{"compound": "Al2B4N5As", "space_group": "Cm", "system": "Si substituting for Al (site 1 of 2), 1 in 8", "method": "HSE06", "theoretical largest gap near E_F [eV]": 0.414, "theoretical energy separation between the highest filled and lowest empty states [eV]": 0.000}
{"compound": "In4SSeTe4", "space_group": "Cm", "method": "r2SCAN+D3(BJ)", "volume [Å³/atom]": 29.3}
{"compound": "monoclinic As1 Ge1 La4 S2", "space_group": "P2/m", "system": "Ge_As⁰ defect, 32-atom cell, from the pure elements", "method": "HSE06", "remark": "doubtful: it includes the strain energy of another functional's geometry", "E_f [eV]": 1.84}
{"compound": "orthorhombic Se1 Te1 W1", "space_group": "Pmmn", "system": "freestanding sheet, 2 layers", "method": "HSE06", "theoretical bandgap [eV]": 1.49}
{"compound": "monoclinic Ag1 Ba1 Te3 V1", "space_group": "P2_1/m", "method": "PET-OMat-S (machine-learned potential)", "modulus of rigidity (Hill average) [GPa]": 16.73, "Hill-averaged Young's modulus [GPa]": 43.28, "Poisson's ratio (Voigt–Reuss–Hill average)": 0.293, "speed of sound (longitudinal, polycrystalline) [km s⁻¹]": 3.001, "isotropic aggregate V_S [km s⁻¹]": 1.623, "Debye temperature from elastic wave velocities [K]": 174.4}
{"compound": "tetragonal Fe3 Ni3 Pt1", "space_group": "I4mm", "method": "GGA-PBEsol", "near-Fermi-level density of states (DOS, window half-width ≈ 0.4 eV) [states/eV per atom]": 1.057, "spin polarization near E_F [%]": -46.19, "maximum spin magnetic moment on a single atom [μB]": 2.813}
{"compound": "Ga5AlAs2Sb4", "space_group": "Pmm2", "system": "neutral Ga vacancy (site 3 of 5), 24-atom cell, from the pure elements", "method": "HSE06", "remark": "doubtful: it includes the strain energy of another functional's geometry", "E_f [eV]": 2.99}
{"compound": "monoclinic Cs1 Nb1 Se1 Te3 Tl2", "space_group": "Cm", "method": "PET-OMat-S (machine-learned potential)", "modulus of rigidity (Hill average) [GPa]": 5.62, "Hill-averaged Young's modulus [GPa]": 14.71, "highest zone-center phonon frequency of the computed cell [cm^-1]": 303.0, "alloy formation enthalpy from the I-42m parent compounds CsTl2NbTe4 and CsTl2NbSe4 [meV/atom]": -5.682, "Poisson's ratio (Voigt–Reuss–Hill average)": 0.310, "speed of sound (longitudinal, polycrystalline) [km s⁻¹]": 1.899}
{"compound": "rhombohedral Co4 Fe1 Ni2", "space_group": "R3m", "method": "GGA-PBEsol", "magnetic moment [μ_B/atom]": 1.44}
{"compound": "monoclinic Au6 In1 Sc2", "space_group": "C2/m", "system": "(100) face, 8.7 Å film", "method": "mBEEF", "vacuum work function [eV]": 4.07}
{"compound": "orthorhombic Co4 Hf3 Si4", "space_group": "Immm", "system": "Co_Hf⁰ defect (6-fold site), 33-atom cell", "method": "r²SCAN", "near-Fermi-level density of states (DOS, window half-width ≈ 0.4 eV) [states/eV per atom]": 0.549, "spin polarization near E_F [%]": -8.28, "total magnetization of the cell [μB]": 4.984, "maximum spin magnetic moment on a single atom [μB]": 1.606}
{"compound": "tetragonal Ag1 Al2 Cu4", "space_group": "I4/mmm", "system": "(100) face, 7.5 Å film", "method": "r²SCAN", "specific surface energy [J m⁻²]": 1.64}
{"compound": "YSc2In3N6", "space_group": "Pmm2", "system": "neutral Y-on-In antisite (site 1 of 3), 24-atom cell, from the pure elements", "method": "N12", "E_f [eV]": -3.86}
{"compound": "tetragonal Bi2 Mg1 Ni2 Zr1", "space_group": "I-42d", "method": "PET-OMat-S (machine-learned potential)", "modulus of rigidity (Hill average) [GPa]": 50.90, "Hill-averaged Young's modulus [GPa]": 128.2, "C11 [GPa]": 166.4, "C12 [GPa]": 52.91, "C13 [GPa]": 49.88, "C33 [GPa]": 162.1}
{"compound": "beta-ZnP2", "space_group": "P21/c", "system": "Al substituting for Zn (site 1 of 2), 1 in 8", "method": "HSE06", "theoretical largest gap near E_F [eV]": 1.273, "theoretical energy separation between the highest filled and lowest empty states [eV]": 0.000, "lab value": "undoped ZnP2 (beta, monoclinic, P21/c): band gap = 1.6 eV (exciton optical spectroscopy)"}
{"compound": "Hf4MnFe3", "space_group": "P4/mmm", "system": "(110) surface, 11.0 Å film", "method": "BEEF-vdW", "remark": "doubtful: it includes the strain energy of another functional's geometry", "specific surface energy [J m⁻²]": 2.36}